First-principles data

Within DFT (PBEsol), monoclinic niobium dioxide (NbO2) (C2/m) (+1.2% isotropic strain within the (100) plane) is found to have a cell volume per atom of 13 Å^3/atom. Experiment gives unstrained NbO2 (I41/a) a volume of 11.59 Å³/atom (diffraction).

vacancy-ordered double perovskite cesium tin(IV) chloride (+1% isotropic strain within the (001) plane) was studied in PET-OMAD-S+D3(BJ) (machine-learned potential), where its cell volume per atom equals 29 Å^3/atom. As measured, unstrained Cs2SnCl6 (Fm-3m) has a volume of 30.78 Å³/atom (diffraction).

Ga2AlP3 (I-4m2) (at 2 GPa) was studied in GFN1-xTB (tight binding), where its cell volume per atom equals 21 Å^3/atom.

trigonal SnSi2Ge3 (P3m1) (+1% uniaxial deformation along [0001]) was studied in SevenNet-l3i5 (machine-learned potential), where its cell volume per atom equals 24 Å^3/atom.

Within DFT (PBE), AlB3P4 (P-43m) (+1% uniaxial strain along [111]) is found to have a cell volume per atom of 14 Å^3/atom.

trigonal WMoS2Se2 (P3m1) (-1% isotropic strain within the (0001) plane) was studied in PBE+D3(BJ), where its cell volume per atom equals 18 Å^3/atom.

orthorhombic Mo5Ag2 (Fmmm) was studied in r2SCAN meta-GGA, where its cell volume per atom equals 16 Å^3/atom.

Cd2SeTe (R3m) was studied in PET-OMat-S+D3(BJ) (machine-learned potential), where its cell volume per atom equals 32 Å^3/atom.